Computed values

Compound, Space group, System, Method, Result, measured
Na4HI3, Pm-3m, -, PBEsol, bulk elastic modulus 17 GPa, -
MgGeN2, R-3m, +1.6% uniaxial strain along [0001], PBEsol, polycrystalline shear modulus in the Voigt-Reuss-Hill approximation 146.3 GPa; aggregate Young's modulus Y (VRH) 347.9 GPa; c11 448.0 GPa; c12 111.7 GPa; c13 38.18 GPa, -
gallium monoarsenide, -, +3% biaxial strain parallel to (001), PBE, volume per atom 24.5 Å^3/atom, unstrained GaAs (F-43m): volume 22.59 Å³/atom (diffraction)
rutile tin(IV) oxide, -, -, PBEsol, volume per atom 12.2 Å^3/atom, volume 11.92 Å³/atom (diffraction)
dicopper oxide, Pn3̄m, -0.5% biaxial strain parallel to (001), PBEsol, electron effective mass 0.94 mₑ, unstrained Cu2O (Pn-3m): electron mass 1 m_e
VNbN₂, P6̄m2, -, r²SCAN, in-plane ρ0 × λ (⊥ c) 23.63 10⁻¹⁶ Ω m²; product of resistivity and electron mean free path along the c direction 19.17 10⁻¹⁶ Ω m², -
antifluorite sodium monoxide, -, -, PBE, electron effective mass 0.32 mₑ, -
TiWN2, P-6m2, -, PET-OMAD-S (machine-learned potential), polycrystalline shear modulus in the Voigt-Reuss-Hill approximation 207.6 GPa; aggregate Young's modulus Y (VRH) 507.1 GPa; c11 577.7 GPa; c12 153.4 GPa; c13 156.3 GPa; c33 644.9 GPa, -